DFT results

Task: estimate the DFT-r2SCAN result for CaMg2PAs (P3m1).
Answer: hole eff. mass (directional harmonic avg.) 0.350 m_e

Task: estimate the PET-OMat-S+D3(BJ) (machine-learned potential) result for zirconium trisulfide (P2₁/m) (-1.5% uniaxial strain along [010]).
Answer: lowest optical-branch frequency at the BZ center (negative for an imaginary mode) 75.06 1/cm

Q: What does r²SCAN+rVV10 give for CoNiB₂ (Amm2)?
A: The near-Fermi-level density of states (DOS, window half-width ≈ 0.2 eV) is 0.480 states/eV per atom, the average vF is 3.528 10⁵ m/s, the Drude plasma energy ħω_p averaged over directions is 5.024 eV and the mean ρ0 × λ over crystal directions is 7.982 10⁻¹⁶ Ω m².

Q: What does rVV10 give for Ti₂WSi₆ (C222)?
A: The near-Fermi-level density of states (DOS, window half-width ≈ 0.2 eV) is 0.279 states/eV per atom.

Task: estimate the DFT-PBEsol result for HfTiWC₂ (R3m).
Answer: c33 459.7 GPa, c44 138.4 GPa, polycrystalline Poisson's ratio ν (Hill average) 0.258, aggregate compressional wave velocity VP 6.024 km/s, polycrystalline transverse sound velocity 3.440 km/s and elastic Debye temperature θD 493.3 K

Q: What does SevenNet-0 (machine-learned potential) give for FeIn (Pm3̄m)?
A: The average volume per atom is 16.5 Å^3/atom.

Q: What does DFT-HSE06 give for Mg₂Cd₅STe₆ (R3m)?
A: The theoretical lowest direct bandgap is 1.289 eV.

Q: What does DFT-PBEsol give for La5YAu4Cd2 (I4mm)?
A: The average volume per atom is 26.1 Å^3/atom.

Q: What does PET-OMAD-S (machine-learned potential) give for MgGa₂GeN₄ (I4̄2m)?
A: The G_VRH is 86.54 GPa, the modulus of elasticity (Hill average) is 221.2 GPa, the c11 is 243.6 GPa, the c12 is 120.8 GPa, the c13 is 137.7 GPa and the c33 is 217.5 GPa.

Q: What does DFT-PBEsol give for ordered LiIn₀.₅Al₀.₅Te₂ (I4̄)?
A: The relative permittivity εr (electronic contribution, averaged over directions) is 6.858 and the mean long-wavelength refractive index is 2.619.

Task: estimate the PBEsol+DMFT result for MgNi2Ga (P4/mmm).
Answer: largest lasting magnetic moment of any d shell in the paramagnetic regime 0.072 μ_B, maximum equal-time d-shell moment 0.932 μ_B and quasiparticle mass enhancement factor m*/mb 1.297

Task: estimate the DFT-PBEsol result for NbPt₃ (P4/mmm) (remark: without LO-TO splitting).
Answer: maximum zone-center phonon frequency (no LO-TO splitting) 237 1/cm

Q: What does DFT-HSE06 give for Ta₂VGe₆ (C222)?
A: The E_form is -0.24 eV/atom.

Task: estimate the DFT-r2SCAN result for La₃AlO (Pm3̄m) (on the lattice of La3SnO) (remark: doubtful).
Answer: near-Fermi-level density of states (DOS, window half-width ≈ 0.2 eV) 0.604 states/eV per atom

Task: estimate the rigid-ion Morse (force field) result for Mg2GeO4 (Fd-3m) (+1.5% uniaxial strain along [001]).
Answer: lowest optical-branch frequency at the BZ center (negative for an imaginary mode) 191.3 1/cm

Task: estimate the r²SCAN+D3(BJ)+SOC result for CuAl₂AsS₂ (I4̄m2).
Answer: E_form -0.84 eV/atom

Q: What does PET-OMAD-S (machine-learned potential) give for alpha-strontium disilicide?
A: The average volume per atom is 22.8 Å^3/atom.
When SrSi2 (P4332) is measured, the volume is 23.04 Å³/atom (diffraction).

Task: estimate the DFT-PBEsol result for Ba₂CrO₄ (I4/mmm).
Answer: near-Fermi-level density of states (DOS, window half-width ≈ 0.2 eV) 0.438 states/eV per atom, near-EF spin polarization 98.49 %, G_VRH 50.78 GPa, modulus of elasticity (Hill average) 132.9 GPa, c11 184.1 GPa and c12 115.6 GPa

Task: estimate the HSE12s result for HfSSe (P3m1).
Answer: theoretical Eg 1.41 eV

Task: estimate the DFT-r2SCAN result for Ba2Ca8ZnCd (I4/mmm).
Answer: density 2.651 g/cm3, mean nearest-neighbor separation 3.590 angstrom, a 5.515 angstrom, cell length c 31.84 angstrom, average distance from Zn to its 8 nearest neighbors 3.281 angstrom and average distance from Cd to its 8 nearest neighbors 3.281 angstrom

Q: What does DFT-r2SCAN give for Mg₃GaO (Pm3̄m)?
A: The lowest optical-branch frequency at the BZ center (negative for an imaginary mode) is 165.1 1/cm, the total EPC strength λ is 0.368 and the electron mean free path (EMFP) at 300 K is 12.14 nm.

Q: What does DFT-r2SCAN give for HfVInN (P-3m1)?
A: The E_form is -0.91 eV/atom.

Q: What does DFT-PBEsol give for ZnAl₂SiN₄ (I4̄2m) (on the lattice of ZnAl2GeN4) (remark: without LO-TO splitting)?
A: The maximum zone-center phonon frequency (no LO-TO splitting) is 767 1/cm.

Q: What does DFT-PBEsol give for half-Heusler NbRuSb?
A: The E_form is -0.41 eV/atom.